Computed values

rev-vdW-DF2 predicts that AlBN2 (space group P-62m) (at 4 GPa) has a lattice constant a of 4.876 Å, a lattice constant c of 5.932 Å, a density of 2.683 g/cm³, a mean distance to the nearest neighbour of 1.550 Å, a shortest distance from Al to its first shell of neighbours of 1.740 Å and a longest distance from Al to its first shell of neighbours of 1.870 Å. DFT-LDA gives Al2PAs (space group #156) (+2.4% shear strain between [1-100] and [0001]) a computed smallest direct gap of 1.926 eV. r2SCAN meta-GGA predicts that Mg3Be3Zn2S8 (space group #12) has a volume of 17.1 Å³/atom. DFT (PBE) gives Sn3Si5Ge8 (space group #8) (Cm order with 54% unlike pairs) an energy of formation of 0.06 eV/atom. SCAN predicts that Zn3Se2Te (space group #164) (on the lattice of Sn3Se2Te) has a computed band gap of 0.00 eV. vdW-DF-cx gives monoclinic indium monoselenide (space group #12) (remark: without LO-TO splitting) a top optical phonon of 210 cm-1. Experiment gives InSe (gamma (layered), R3m) a highest zone-centre phonon of 227 cm⁻¹ (Raman). DFT-LDA gives ZnSnO2 (space group #99) (remark: doubtful) a mean electron mass of 0.34 m_e. bond-order (force field) predicts that cubic zinc telluride (+1% biaxial strain in the (111) plane) has a volume of 27.7 Å³/atom. Experimentally, unstrained ZnTe (F-43m) has a volume of 28.22 Å³/atom (diffraction). DFT (PBE) gives βII-lithium orthovanadate a volume of 10.9 Å³/atom. When it is measured, the volume is 10.65 Å³/atom (diffraction). DFT (PBEsol) predicts that SnSi2 (space group I-4m2) (-1.6% biaxial strain in the (110) plane) (remark: without LO-TO splitting) has a top optical phonon of 441 cm-1. HSEsol gives a two-dimensional structure of Ga2Sb2S3Te3 (remark: doubtful) an electron affinity of 4.35 eV. r2SCAN meta-GGA predicts that rock-salt cadmium telluride has a density of states within about 0.2 eV of the Fermi level of 0.335 states/eV per atom and a mean Fermi velocity of 5.188 10⁵ m/s. DFT-LDA gives FeNiB2 (space group #38) (+2.4% uniaxial strain along [010]) a longest distance from B to its first shell of neighbours of 2.121 Å and a mean transverse strain of -0.802 %. DFT (PBEsol) gives KScHf2O6 (space group #38) a volume of 13.7 Å³/atom. PBE+D3(BJ) predicts that Hf3ZrS4Se4 (space group #156) (+1.6% biaxial strain in the (0001) plane) has a lattice constant a of 7.447 Å, a lattice constant c of 5.874 Å, a density of 6.303 g/cm³, a mean distance to the nearest neighbour of 2.592 Å, a shortest distance from Hf to its first shell of neighbours of 2.544 Å and a longest distance from Hf to its first shell of neighbours of 2.684 Å. MACE-MPA-0+D3(BJ) (machine-learned potential) predicts that GaAlSeS (space group P3m1) (-1.2% biaxial strain in the (0001) plane) has a volume of 22.9 Å³/atom. PBE+rVV10L predicts that FePtMn (space group #44) (remark: not the ground state) has a net moment of 2.27 μB/atom. r2SCAN meta-GGA gives In2GaAs3 (space group #44) a computed band gap of 0.24 eV. HSE06 hybrid DFT gives a two-dimensional structure of Ga2SeS a computed smallest direct gap of 3.049 eV. rev-vdW-DF2 gives CdI2-type platinum diselenide (+0.5% biaxial strain in the (0001) plane) a computed band gap of 0.00 eV. Experiment gives PtSe2 (1T, P-3m1) a band gap of 0.62 eV (film, bilayer, scanning tunneling spectroscopy). DFT (PBE) predicts that KLaTi2O6 (space group #38) (+3.38% shear strain between [100] and [001]) (remark: doubtful) has a hole mass (harmonic mean over directions) of 1.305 m_e. DFT (PBE) gives Hf2ZrSnO8 (space group #111) (remark: doubtful) a hole mass (harmonic mean over directions) of 2.507 m_e. revTPSS gives Pb3Ge8C (space group Pm) a density of states within about 0.4 eV of the Fermi level of 0.318 states/eV per atom. DFT (PBE) gives MoAg (space group #65) (+2.4% uniaxial strain along [100]) a volume of 16.6 Å³/atom.